Simulation summary

## SrAg₂ [C2/c]
r2SCAN results
mean atomic volume: 25.6 Å^3/atom
measured: SrAg2 (Imma): volume 25.57 Å³/atom (diffraction)

## HfCoPtIn [R3m], neutral vacancy on the indium sublattice, 32-atom cell, chemical potentials of the pure elements
PET-OMat-S (machine-learned potential) results
ΔEf: 2.11 eV

## MoCoNi₂Si₅ [Imm2], (1 0 0) slab, 7.6 Å slab
LDA results
remark: doubtful: it includes the strain energy of another functional's geometry
surface energy: 1.93 J/m^2

## yttrium disilicide, (101̄1)-cut slab, ≈8 Å thick, Si → Sn substitution at the outermost Si sites
rev-vdW-DF2 results
average DOS within approximately ±0.2 eV of the Fermi level: 0.467 states/eV per atom

## Mo₂Sb₃ [C2/m], (1 0 0) slab, 17.8 Å slab
r2SCAN results
avg. NN distance rNN: 2.730 Å
vertical distance between the film's topmost and bottommost nuclei: 16.32 Å
minimum interatomic distance: 2.691 Å

## Ba₄Mg₃Ag [P4/mmm]
PBEsol results
bulk modulus B0: 20 GPa

## Sr₃NBi [P6₃/mmc], (112̄0) slab, 7.2 Å slab
HSE06 results
computed lowest direct band-gap energy E_dir: 0.156 eV
measured: Sr3NBi (Pm-3m): optical gap 0.89 eV (at an unstated temperature, by diffuse reflectance, on a powder)

## MgCd₅Te₆ [Cm], (0 1 0) slab, 6.9 Å slab
HSE06 results
valence band maximum below the vacuum level: 5.89 eV

## V₄Cr₅ [I4/mmm]
PBEsol results
lowest optical-branch frequency at the BZ center (negative for an imaginary mode): 175.7 1/cm

## TaRu₃Si₂ [P4/mmm], (1 0 1) slab, 11.1 Å slab
HSE06 results
computed energy band gap: 0.00 eV

## cubic perovskite BaMoO₃, tin substitutional on molybdenum, site fraction 1/8
r2SCAN results
remark: doubtful
substitutional energy: 1.71 eV

## clinopyroxene NaFeGe₂O₆
r2SCAN results
remark: not the ground state
highest spin moment of any atom: 4.047 μ_B
measured: ordered moment 3.857 μB (for Fe, 1.5 K, neutron powder diffraction)

## SrCa₂Au [P4/mmm], neutral vacancy on the strontium sublattice, periodic cell with 32 atoms
PBEsol results
average DOS within approximately ±0.4 eV of the Fermi level: 0.907 states/eV per atom

## Cd2HgZn2Te5 [Cm], neutral Zn vacancy (site 1 of 2), 30-atom cell, from the pure elements
PET-OMat-S (machine-learned potential) results
ΔEf: 1.94 eV

## HfPtSe₂Te₂ [P3̄m1]
r2SCAN results
average DOS within approximately ±0.4 eV of the Fermi level: 0.165 states/eV per atom

## CaMoSiO₅ [C2/c], bismuth substitutional on silicon, site fraction 1/4
r2SCAN results
substitutional energy: 7.01 eV

## NbMo2C3 [P-62c]
SevenNet-l3i5 (machine-learned potential) results
GH: 153.4 GPa
Young's modulus (Voigt–Reuss–Hill average): 391.8 GPa
maximum phonon frequency at Γ (simulation cell): 668.2 1/cm
formation energy referenced to the P6̄m2 phases of MoC and NbC: 16.13 meV/atom
Poisson's ratio from the Hill-averaged bulk and shear moduli: 0.277
polycrystalline P-wave velocity: 7.786 km/s

## La₆YSe₈ [I4/mmm], neutral vacancy on the selenium sublattice (6-fold site), periodic cell with 30 atoms
r2SCAN results
average DOS within approximately ±0.4 eV of the Fermi level: 0.477 states/eV per atom

## Cd₃InAlO₆ [R3m], neutral vacancy on the cadmium sublattice (site 1 of 3), 33-atom cell, chemical potentials of the pure elements
PBEsol results
ΔEf: 4.87 eV

## HfO2 [Pbcn]
r²SCAN+D3(BJ) results
formation energy from the elements: -3.80 eV/atom
measured: HfO2 (phase not stated): formation enthalpy -271 kcal/mol (298 K)

## Ti₃VMn₄ [P4/mmm]
r²SCAN+rVV10 results
remark: doubtful: the average over energy may be far from the value at the Fermi level itself, and can even change the other way
average DOS within approximately ±0.4 eV of the Fermi level: 1.006 states/eV per atom

## AuCu₂ [I4₁/amd], (0 0 1) slab, 11.5 Å slab
optB86b-vdW results
workfunction: 5.03 eV

## Ge₂Si₅ [C2/m], gallium substitutional on silicon (site 3 of 5), site fraction 1/30
SCAN results
computed widest DOS gap near the Fermi level EF: 0.692 eV
computed electronic gap between occupied and empty levels: 0.000 eV

## ordered MoS₁.₇₅Te₀.₂₅ [P3m1], iron substitutional on molybdenum (site 4 of 4), site fraction 1/12
rVV10 results
computed electronic gap between occupied and empty levels: 0.000 eV

## Cs₂SiH₆ [P3̄m1], neutral vacancy on the silicon sublattice, 54-atom cell, chemical potentials of the pure elements
LDA results
remark: doubtful: it includes the strain energy of another functional's geometry
ΔEf: 2.27 eV

## Sc₅RhGa₄ [P4/mmm], (1 1 0) slab, 4.7 Å slab
r2SCAN results
surface energy: 1.34 J/m^2

## NbCo2Cu [Fm-3m], neutral Co vacancy, 32-atom cell
PBEsol results
average DOS within approximately ±0.4 eV of the Fermi level: 0.675 states/eV per atom

## Ca2LaRh [Cmcm], (110) surface, 11.2 Å film
PBEsol results
workfunction: 2.92 eV

## GdTaO4 [P2/c], La substituting for Ta, 1 in 4
HLE17 results
cell spin magnetic moment: 26 μ_B
highest spin moment of any atom: 6.673 μ_B

## TeAs₂ [P3̄m1], neutral vacancy on the tellurium sublattice (3-fold site), supercell of 63 atoms, under tellurium-rich conditions
rVV10 results
remark: doubtful
ΔEf: 1.44 eV

## Pb₂SnS₃ [Pmmn], (1 0 0) slab, 12.4 Å slab
HSE06 results
computed lowest direct band-gap energy E_dir: 1.306 eV

## BaAgBiTe₃ [P2₁/m], selenium substitutional on tellurium (6-fold site), 8.33% Se substitution
HSE06 results
a: 9.397 Å
cell parameter along the b axis: 4.543 Å
lattice constant c: 9.975 Å
doped-site bond distance d_avg, averaged over the 6 nearest neighbours: 3.015 Å
ΔV_atom/V_atom: -1.006 %